DFT results

MoReS4 (Pmma, #51), +3% strain applied along the [010] axis by DFT (LDA) (remark: doubtful) -> electronic density of states near the Fermi level (within about 0.4 eV) 0.458 states/eV per atom
CaIn2 (P6_3/mmc, #194) by DFT-PBE -> electronic density of states near the Fermi level (within about 0.4 eV) 0.208 states/eV per atom
Ti2Ta2NbVC6 (Amm2, #38), -4.5% strain applied along the [001] axis by DFT-PBEsol -> electronic density of states near the Fermi level (within about 0.4 eV) 0.374 states/eV per atom, strain energy per atom 47.59 meV atom⁻¹, σ (uniaxial, tension positive) -35.27 GPa
HfMoO4 (P2_1/c, #14) by DFT-r2SCAN -> electronic density of states near the Fermi level (within about 0.4 eV) 0.190 states/eV per atom, spin polarization ratio near the Fermi energy 99.24 %, maximum atom-resolved spin moment 1.737 μ_B
Hf5VCN5 (P3m1), at 8 GPa by DFT-PBEsol -> electronic density of states near the Fermi level (within about 0.4 eV) 0.390 states/eV per atom
PdPt2Si3 (P4mm) by TPSS -> electronic density of states near the Fermi level (within about 0.4 eV) 0.186 states/eV per atom
TaW2MoSe8 (P3m1, #156), (0001) plane strained biaxially by -1.2% by GFN1-xTB (tight binding) -> electronic density of states near the Fermi level (within about 0.4 eV) 0.304 states/eV per atom, strain energy per atom 3.197 meV atom⁻¹, average in-plane normal stress (+ tensile, − compressive) -2.225 GPa
ZrWMo2S8 (Pmm2), +1% uniaxial strain along [100] by PBE+D3(BJ) (remark: doubtful: the average over energy may be far from the value at the Fermi level itself, and can even change the other way) -> electronic density of states near the Fermi level (within about 0.4 eV) 0.302 states/eV per atom
Pt3Ni3GeSi5 (Pm, #6), +2.4% [010]/[001] shear strain by DFT-PBEsol (remark: doubtful) -> electronic density of states near the Fermi level (within about 0.4 eV) 0.268 states/eV per atom
Mo2RuCuAl8 (Pmm2), +2% biaxial strain in the (001) plane by DFT-r2SCAN -> electronic density of states near the Fermi level (within about 0.4 eV) 0.449 states/eV per atom, strain energy per atom 13.08 meV atom⁻¹, average in-plane normal stress (+ tensile, − compressive) 5.680 GPa
KFeF3 (P4/mmm), +1.5% shear strain between [001] and [110] by DFT-PBEsol -> electronic density of states near the Fermi level (within about 0.4 eV) 0.666 states/eV per atom, maximum atom-resolved spin moment 3.516 μ_B, strain energy per atom -0.112 meV atom⁻¹, shear stress τ 0.331 GPa [lab value: unstrained KFeF3 (perovskite, Pm-3m): ordered moment 4.4 μB (for Fe, neutron diffraction)]
Zr3CN2 (C2/m, #12), 50% unlike-species pairs, C2/m ordering by DFT (LDA) -> electronic density of states near the Fermi level (within about 0.4 eV) 0.295 states/eV per atom
CaZr4O8 (R-3m, #166), constrained to the CaTi4O8 lattice by vdW-DF -> electronic density of states near the Fermi level (within about 0.4 eV) 0.268 states/eV per atom
Ta3TiO8 (Immm), at 20 GPa by DFT-PBEsol -> electronic density of states near the Fermi level (within about 0.4 eV) 0.438 states/eV per atom
CuMnSb (I-4m2, #119) by revTPSS -> electronic density of states near the Fermi level (within about 0.4 eV) 0.340 states/eV per atom, maximum atom-resolved spin moment 3.895 μ_B [lab value: CuMnSb (cubic half-Heusler, F-43m): ordered moment 3.9 μB (for Mn)]
MoVS4 (P-3m1, #164), uniaxial [1-100] strain of +1%, laterally clamped by DFT (LDA) -> electronic density of states near the Fermi level (within about 0.4 eV) 0.394 states/eV per atom, maximum atom-resolved spin moment 0.000 μ_B
TaSiC2 (Pm, #6), -0.75% strain applied along the [001] axis by DFT-r2SCAN -> electronic density of states near the Fermi level (within about 0.4 eV) 0.315 states/eV per atom, strain energy per atom 0.480 meV atom⁻¹, σ (uniaxial, tension positive) -1.761 GPa
Nb3W3C5 (Cm), +2.4% uniaxial strain along [100], other dimensions held by DFT-PBE -> electronic density of states near the Fermi level (within about 0.4 eV) 0.416 states/eV per atom, strain energy per atom 8.092 meV atom⁻¹, σ (uniaxial, tension positive) 9.574 GPa
defect pyrochlore CsW2O6, (001) plane strained biaxially by +2% by DFT-PBE (remark: doubtful: the average over energy may be far from the value at the Fermi level itself, and can even change the other way) -> electronic density of states near the Fermi level (within about 0.4 eV) 0.505 states/eV per atom
ZrTa2C3 (C2/m, #12), ordered, space group C2/m by DFT (LDA) -> electronic density of states near the Fermi level (within about 0.4 eV) 0.278 states/eV per atom, energy relative to the ordered Immm structure -10.47 meV atom⁻¹
WMoN2 (P-3m1, #164) by DFT (LDA) (remark: doubtful: the cells may differ in a second way, such as a distortion that only some of them made, so their differences needn't come from the stated change) -> electronic density of states near the Fermi level (within about 0.4 eV) 0.439 states/eV per atom, energy relative to the ordered Cm structure 8.853 meV atom⁻¹
Ta5VC2N4 (Cm) by DFT-PBE -> electronic density of states near the Fermi level (within about 0.4 eV) 0.236 states/eV per atom
Ni8GeSi3 (Pm, #6) by DFT-r2SCAN -> electronic density of states near the Fermi level (within about 0.4 eV) 0.412 states/eV per atom
Sc5VN6 (P-3m1) by DFT-PBEsol -> electronic density of states near the Fermi level (within about 0.4 eV) 0.197 states/eV per atom